First-principles data

When Ba2SrP2O8 in R-3m, no. 166 is calculated with DFT (PBEsol), the lattice constant a is 5.509 Å and the lattice constant c is 20.59 Å.

We ran PET-MAD-S 1.6 (machine-learned potential) on the (11-20) PbSiC2 surface in R3m, no. 160 (thickness t = 5.1 Å) and found that its surface energy is 0.91 J/m2.

We ran PET-MAD-S 1.6 (machine-learned potential) on the (10-10) NbRu3Al2 surface in P-3m1, no. 164 (thickness t = 3.8 Å) and found that its surface energy is 2.97 J/m2.

We ran DFT (PBE) on the (11-20) wurtzite cadmium sulphide surface (thickness t = 4.2 Å) and found that its ionization energy is 6.16 eV. As measured, CdS (P63mc) has an ionisation energy of 7.26 eV (photoemission).

We ran rSCAN on A-type lutetia in P-3m1, no. 164 and found that its calculated smallest direct gap is 4.581 eV. Measurements on Lu2O3 (Ia-3) find a band gap of 5.5 eV (optical edge).

When a two-dimensional (2D) nanosheet of boron arsenide in P3m1, no. 156 (number of layers: 2) is calculated with HSE06@PBE, the calculated smallest direct gap is 1.134 eV. In experiments on bulk BAs (F-43m), the smallest direct gap is 4.12 eV (298 K, ellipsometry).

We ran r2SCAN meta-GGA on a two-dimensional (2D) nanosheet of Hf2Zr2Te4SSe3 and found that its density of states within about 0.4 eV of the Fermi level is 0.157 states/eV per atom.

We ran WC on tellurium in Pm-3m, no. 221 and found that its bulk modulus is 59 GPa. Measurements on Te (P3121) find a bulk modulus of 23 GPa (298 K, isothermal).

We ran DFT (PBEsol) on Al3Pb in Pm-3m, no. 221 (remark: doubtful) and found that its density of states within about 0.4 eV of the Fermi level is 0.479 states/eV per atom.

When the (0001) aluminum oxide surface in P3_121, no. 152 (thickness t = 11.0 Å) is calculated with DFT (PBEsol), the ionization energy is 7.04 eV.

We ran DFT-LDA on carbon on the boron site in hexagonal vanadium diboride (substituted fraction x = 1/16) and found that its density of states within about 0.4 eV of the Fermi level is 0.417 states/eV per atom.

We ran DFT-LDA on a two-dimensional (2D) nanosheet of boron nitride in P-6m2, no. 187 (number of layers: 2) (remark: doubtful) and found that its electron affinity is 1.86 eV. In the lab, BN (cubic, F-43m) shows an electron affinity of -0.3 eV.